DFT results

formula & symmetry & system & observed & method & remark & result \\
\hline
AsGaO$_2$S & P4mm, No. 99 & - & - & PBEsol & without LO-TO splitting & highest optical phonon frequency at Γ 595 1/cm \\
CaMg2Sb2 & C2/m & - & CaMg2Sb2 (P-3m1): volume = 28.51 Å³/atom (diffraction) & LDA & - & mean atomic volume 26.7 A^3/atom \\
Cd$_3$PbSn$_2$Se$_4$Te$_2$ & C2, No. 5 & - & - & r2SCAN & - & crystallographic density D$_x$ 6.866 g/cm3; mean NN distance 2.881 Å; lattice constant a 7.461 Å; b 12.63 Å; c-axis length 7.444 Å; angle between the a and c axes of the conventional cell 111.1 ° \\
Ga$_4$SnBi$_2$Se & I-42m, No. 121 & on the lattice of Ga4SnSb2Se & - & LDA & without LO-TO splitting & highest optical phonon frequency at Γ 232 1/cm \\